Computed values

DFT-PBEsol run on PoGa₂S₄ (I4/m, no. 87) finished: conduction-band effective mass = 0.31 mₑ
r²SCAN-L run on bcc molybdenum, +3% uniaxial deformation along [001] finished: mean atomic volume = 16.0 A^3/atom; vs experimental value: unstrained Mo (Im-3m): volume 15.58 Å³/atom (diffraction)
DFT-r2SCAN run on Nb₃RuCN₂ (Imm2, no. 44) finished: mean atomic volume = 11.7 A^3/atom
r²SCAN+SOC run on PdPtAgAl (I4/mmm, no. 139) finished: N(E) within ~0.2 eV of E_F = 0.263 states/eV per atom
DFT-HSE06 run on ordered KCuSe₀.₂₅S₀.₇₅ (Imm2, no. 44), -2.4% biaxial strain parallel to (010) finished: softest optical mode frequency at q = 0 (negative if unstable) = 58.24 cm-1
DFT-r2SCAN run on Hf4AsSnN2 (P-6m2) finished: heat of formation = -1.24 eV/atom
PET-OMat-S (machine-learned potential) run on MnAu₄ (I4/m, no. 87) (remark: without LO-TO splitting) finished: highest Γ-point phonon frequency = 151 cm-1
vdW-DF3-opt2 run on MgNa₂SnS₄ (I-4, no. 82) (remark: doubtful: it relaxed to a cell whose proportions differ from the given one's by over 8%) finished: reciprocal of the direction-averaged inverse hole effective mass = 0.720 mₑ